Computed values

Mg(Mn) in PtMn (P4/mmm) (1 of 16 replaced) was studied in PBEsol+DMFT, where its highest long-lived on-site d-electron moment in the paramagnetic (PM) phase equals 3.956 Bohr magnetons and its largest instantaneous d-shell magnetic moment equals 4.056 Bohr magnetons.
a (100)-oriented Sr2ZnPAs surface (Cmc21) (film 6.3 angstroms in thickness) was studied in HISS, where its CBM depth below vacuum equals 3.05 eV.
a (100)-oriented MgLaRhSi2 surface (I-4m2) (film 6.2 angstroms in thickness) was studied in HISS (remark: doubtful: it includes the strain energy of another functional's geometry), where its surface energy γ equals 1.59 J m⁻².
a (100)-oriented β-AgGaO2 surface (film 13.6 angstroms in thickness) was studied in SCAN+rVV10, where its CBM depth below vacuum equals 5.39 eV.
Within PET-OMat-S (machine-learned potential), Y5LuRu4Ni2 (I4/mmm) is found to have a polycrystalline shear wave velocity of 2.225 km/s and a θD^el of 276.4 K.
Within HSE06 hybrid DFT, a (100)-oriented InGa2As2Sb surface (I-4m2) (film 10.5 angstroms in thickness) (remark: doubtful: it includes the strain energy of another functional's geometry) is found to have a surface energy γ of 0.55 J m⁻².
Within MS-B86bl, Se(N) in Sc4InGaN2 (P-6m2) (1 of 8 replaced) is found to have a substitution energy E_sub of 2.00 eV.
Within TASK, an ultrathin sheet of Hf3Zr2S4Se6 is found to have an E_vac − E_VBM of 6.28 eV.
Zr2O (P-3m1) was studied in DFT (PBEsol), where its D(E) averaged from about 0.4 eV below to about 0.4 eV above EF equals 0.392 states/eV per atom.
Sc5Co4Cu (P4/mmm) was studied in HISS, where its D(E) averaged from about 0.2 eV below to about 0.2 eV above EF equals 0.241 states/eV per atom.
Within r2SCAN meta-GGA, Rb2TaCl6 (Fm-3m) is found to have a cell parameter a of 10.04 angstrom, a mass per unit volume of 3.708 g/cc, a mean nearest-neighbour distance of 2.661 angstrom and a separation of the closest pair of atoms of 2.407 angstrom. In experiments on Rb2TaCl6 (Fm-3m), a = 10.08 Å (single crystal, 296 K, single-crystal X-ray diffraction).
Within r2SCAN+D4, Cs(i) (q = 0) in CsCuSe (Cmcm) (36-atom simulation cell, with respect to the elemental phases) (remark: doubtful: it includes the strain energy of another functional's geometry) is found to have an E_f of 0.93 eV.
V(C) (q = 0) (site 3 of 3) in GaSi3C3N (Pm) (32-atom simulation cell, with respect to the elemental phases) was studied in r2SCAN meta-GGA, where its E_f equals 5.32 eV.
Within v2-sregTM, a (100)-oriented CaAu4Cd2 surface (I4/mmm) (film 3.5 angstroms in thickness) (remark: doubtful) is found to have a D(E) averaged from about 0.2 eV below to about 0.2 eV above EF of 0.494 states/eV per atom.
The (11-20) surface of Rh4Co (R-3m) (7.9 Å film) was studied in DFT (PBEsol), where its total magnetic moment per atom equals 0.44 Bohr magnetons per atom.
Within r2SCAN meta-GGA, Fe(Co) (q = 0) in Fe3Co4Pt (I4/mmm) (supercell of 32 atoms) is found to have a D(E) averaged from about 0.4 eV below to about 0.4 eV above EF of 0.570 states/eV per atom, a spin polarization around the Fermi energy of -57.43 %, a M_tot per cell of 66.45 Bohr magnetons and a largest single-site spin moment (m_max) of 3.167 Bohr magnetons.
a (101)-oriented Lu2Cu2In surface (P4/mbm) (film 9.8 angstroms in thickness) was studied in DFT (PBEsol), where its surface energy γ equals 1.49 J m⁻².
Within HSE03, a (110)-oriented rock-salt SnSe surface (film 6.3 angstroms in thickness) is found to have a calculated VBM–CBM gap of 0.00 eV. Measurements on bulk SnSe (phase not stated) find a band gap of 0.9 eV (indirect, bulk).
An ultrathin sheet of Mo2Se3Te (P2/m) (1 ML) was studied in HSE12s, where its calculated lowest direct bandgap equals 1.785 eV. As measured, Mo2Se3Te (alloy, P63/mmc) has an optical gap of 1.42 eV (1 layer, photoluminescence peak).
Within sX-LDA, SrTa4O11 (P6322) is found to have a calculated widest DOS gap near the Fermi level EF of 4.705 eV and a calculated highest occupied to lowest unoccupied eigenvalue gap of 4.705 eV.
P(Te) (site 2 of 3) in Sc5Te8 (C2/m) (1 of 16 replaced) was studied in OFR2 (remark: doubtful: it includes the strain energy of another functional's geometry), where its substitution energy E_sub equals 1.67 eV.
Within DFT-LDA, a (10-10)-oriented BaRh2In surface (R-3m) (film 5.3 angstroms in thickness) is found to have a D(E) averaged from about 0.2 eV below to about 0.2 eV above EF of 0.720 states/eV per atom.
Within DFT (PBEsol), a (010)-oriented Pb4SSe3 surface (C2/m) (film 6.4 angstroms in thickness) is found to have a WF of 4.32 eV.
A neutral Fr vacancy in Fr2CuF5 (P4/mmm) (32-atom cell) was studied in DFT (PBEsol), where its D(E) averaged from about 0.4 eV below to about 0.4 eV above EF equals 0.343 states/eV per atom, its spin polarization around the Fermi energy equals 45.43 %, its M_tot per cell equals 2.472 Bohr magnetons and its largest single-site spin moment (m_max) equals 0.354 Bohr magnetons.